Task: estimate the r2SCAN+rVV10 result for Sr7Bi3O2 (space group I4/mmm, #139).
Answer: average volume per atom 29.6 Å³ per atom

Task: estimate the r2SCAN+rVV10 result for ZnBe3Se4 (space group P-43m, #215).
Answer: average volume per atom 18.4 Å³ per atom

Q: What does r2SCAN+rVV10 give for SnNbS2 (space group P63/mmc, #194)?
A: The average volume per atom is 20.8 Å³ per atom.
Experiment gives SnNbS2 (P63/mmc) a volume of 20.78 Å³/atom (diffraction).

Task: estimate the DFT-r2SCAN result for Re6IrB3 (space group P63mc).
Answer: average volume per atom 11.9 Å³ per atom

Q: What does DFT-HSE06 give for KCuSc2Te4 (space group Cmcm, #63)?
A: The average volume per atom is 28.7 Å³ per atom.

Q: What does DFT-r2SCAN give for Ba2SrC4N2 (space group P21/c, #14)?
A: The average volume per atom is 18.7 Å³ per atom.

Q: What does DFT-r2SCAN give for Ge7Te8 (space group Fm-3m, #225)?
A: The average volume per atom is 27.1 Å³ per atom.

Q: What does DFT-r2SCAN give for ZnW2O6 (space group P21/c)?
A: The average volume per atom is 11.0 Å³ per atom.

Task: estimate the r2SCAN+rVV10 result for LiTe3 (space group Im-3m).
Answer: average volume per atom 28.4 Å³ per atom
Experiment gives LiTe3 (P-3c1) a volume of 29.25 Å³/atom (diffraction).

Q: What does DFT-r2SCAN give for HfOSe (space group P213, #198)?
A: The average volume per atom is 16.3 Å³ per atom.

Task: estimate the DFT-PBEsol result for ScTiRu2 (space group Fm-3m, #225).
Answer: average volume per atom 14.9 Å³ per atom

Q: What does r2SCAN+rVV10 give for ZnIr2Se4 (space group Fd-3m, #227)?
A: The average volume per atom is 20.4 Å³ per atom.

Q: What does DFT-r2SCAN give for ScC6As (space group P63mc)?
A: The average volume per atom is 18.8 Å³ per atom.

Task: estimate the DFT-r2SCAN result for IrSbS3 (space group Pnma, #62).
Answer: average volume per atom 20.1 Å³ per atom

Task: estimate the r2SCAN+rVV10 result for Zn4Sb2Te3 (space group P-4m2, #115).
Answer: average volume per atom 29.8 Å³ per atom

Task: estimate the r2SCAN+rVV10 result for tungsten sulfoselenide (WSeS) (space group Pm, #6).
Answer: average volume per atom 19.8 Å³ per atom

Task: estimate the r2SCAN+rVV10 result for TlTe (space group Fm-3m).
Answer: average volume per atom 31.7 Å³ per atom
As measured, TlTe (I4/mcm) has a volume of 32.37 Å³/atom (diffraction).

Task: estimate the DFT-r2SCAN result for W29Si40Bi8As2 (space group P4/mmm, #123).
Answer: average volume per atom 15.8 Å³ per atom

Q: What does DFT-HSE06 give for Be3GeSiON4 (space group Imm2)?
A: The average volume per atom is 8.3 Å³ per atom.

Q: What does r2SCAN+U give for AlCrMoO6 (space group P42nm, #102)?
A: The average volume per atom is 9.9 Å³ per atom.

Q: What does DFT-r2SCAN give for DyRhGa5 (space group P4/mmm)?
A: The average volume per atom is 17.8 Å³ per atom.

Task: estimate the DFT-HSE06 result for Au3Cr7O12 (space group P63/mcm, #193).
Answer: average volume per atom 11.1 Å³ per atom

Task: estimate the DFT-PBEsol result for PbCeTeO6 (space group Pna21, #33).
Answer: average volume per atom 15.0 Å³ per atom

Q: What does r2SCAN+rVV10 give for BaSn7S8 (space group R3)?
A: The average volume per atom is 27.0 Å³ per atom.

Q: What does rev-vdW-DF2 give for Sr3La3Bi2Se4 (space group P-3m1)?
A: The average volume per atom is 31.9 Å³ per atom.

Q: What does optB86b-vdW give for Tl4Te2SeS (space group Pmc21)?
A: The average volume per atom is 30.1 Å³ per atom.

Task: estimate the r2SCAN+U result for Cu3Be2B6O14 (space group P-43m, #215).
Answer: average volume per atom 7.9 Å³ per atom

Q: What does DFT-r2SCAN give for Be2BN (space group R-3m, #166)?
A: The average volume per atom is 7.3 Å³ per atom.

Q: What does r2SCAN+rVV10 give for MgCd5As4 (space group I41/a)?
A: The average volume per atom is 25.1 Å³ per atom.

Q: What does DFT-r2SCAN give for gold dioxide (AuO2) (space group Pnnm, #58)?
A: The average volume per atom is 14.1 Å³ per atom.

Q: What does DFT-r2SCAN give for TiBeB (space group P63/mmc, #194)?
A: The average volume per atom is 9.7 Å³ per atom.

Task: estimate the r2SCAN+U result for layered lithium chromium oxide.
Answer: average volume per atom 8.7 Å³ per atom
In experiments on it, the volume is 8.76 Å³/atom (diffraction).